DFT results

With PET-OMat-S (machine-learned potential), we obtain for gamma-Ca2SiO4 in #62 ((100) biaxial strain, ε = -2%) an atomic volume of 13.9 Å³/atom. When unstrained Ca2SiO4 (Pnma) is measured, the volume is 13.72 Å³/atom (diffraction).
With GGA-PBEsol, we obtain for Li2BiAsO6 in R3 an atomic volume of 11.0 Å³/atom.
Calculations on Pd in #225 with GFN1-xTB (tight binding) yield an elastic constant C11 of 149.1 GPa, an elastic constant C12 of 150.5 GPa and an elastic constant C44 of 17.47 GPa. Experimentally, it has a C11 of 227 GPa (cubic, single crystal, 298 K, adiabatic), a C12 of 173 GPa (single crystal, 298 K) and a C44 of 71.2 GPa (single crystal).
With PET-OMat-S+D3(BJ) (machine-learned potential), we obtain for SnZnCs6Te6 in #8 a bulk modulus of 12 GPa.
With r2SCAN meta-GGA, we obtain for TiGeO4 in F-43m (at 1.5 GPa) a lattice constant a of 8.125 Å, a calculated density of 2.285 g/cm^3, a shortest Ti–neighbor distance in the first coordination shell of 1.791 Å, a longest Ti–neighbour distance in the first coordination sphere of 1.791 Å and a volume change of -1.361 %.
With GGA-PBE, we obtain for TiSiO4 in #82 ((110) biaxial strain, ε = +1%) an E_strain of 1.009 meV/atom and an average in-plane stress (tensile positive) of 0.842 GPa.
With GGA-PBE, we obtain for Al2YN3 in #36 an electron band mass of 0.61 mₑ.
Calculations on Ni5Pt2Fe3 in #12 ((001) biaxial strain, ε = +1.5%) with PET-OMat-S (machine-learned potential) yield an atomic volume of 12.1 Å³/atom.
With SevenNet-0 (machine-learned potential), we obtain for HgCd2S3 in #119 (remark: without LO-TO splitting) a highest Γ-point phonon frequency of 267 cm^-1.
With PET-OMat-S (machine-learned potential), we obtain for Ru5Si3 in #55 (under uniaxial strain of +2.4% in the [001] direction) an E_strain of 6.287 meV/atom and a uniaxial stress (+ tensile, − compressive) of 6.432 GPa.
Calculations on InGaAsSb in #25 ([100], [010] shear strain component = +6.75%) with r2SCANh yield a calculated lowest direct band-gap energy E_dir of 0.405 eV.
With rVV10, we obtain for BN in #225 a calculated lowest direct band-gap energy E_dir of 5.695 eV. Experiment gives BN (hexagonal (layered), P63/mmc) a smallest direct gap of 6.42 eV (film, 300 K, photocurrent excitation spectroscopy).
Calculations on Mn2SiGe in P21 (+2.25% shear strain between [100] and [010]) with GGA-PBE yield an electronic density of states near the Fermi level (within about 0.2 eV) of 0.697 states/eV per atom, a spin polarisation in the vicinity of the Fermi level of -41.59 %, a largest on-site spin moment of 1.144 μ_B, an E_strain of 2.437 meV/atom and a σ_shear of 2.785 GPa.
Calculations on Zn3Mn in #221 with GGA-PBEsol (remark: not the ground state) yield an atomic volume of 13.0 Å³/atom. When it is measured, the volume is 14.38 Å³/atom (diffraction).
With GFN1-xTB (tight binding), we obtain for SiGe in #15 (at 2 GPa) (remark: doubtful: the gap is so narrow that the bands may be inverted) a hole effective mass (harmonic mean over directions) of 0.184 mₑ.
Calculations on Mo2WN3 in #164 with GGA-PBEsol yield an atomic volume of 9.9 Å³/atom.